HSE gives Zr$_2$TiPd$_2$Si$_3$ (Cmc2$_1$) an average volume per atom of 16.1 Å³ per atom.
rVV10 gives C$_6$H$_6$N$_4$O$_2$ (P$\bar{1}$) (at a pressure of 2 GPa) an average volume per atom of 8.4 Å³ per atom. As measured, C6H6N4O2 (P-1) at ambient pressure has a volume of 9.31 Å³/atom (153 K, diffraction).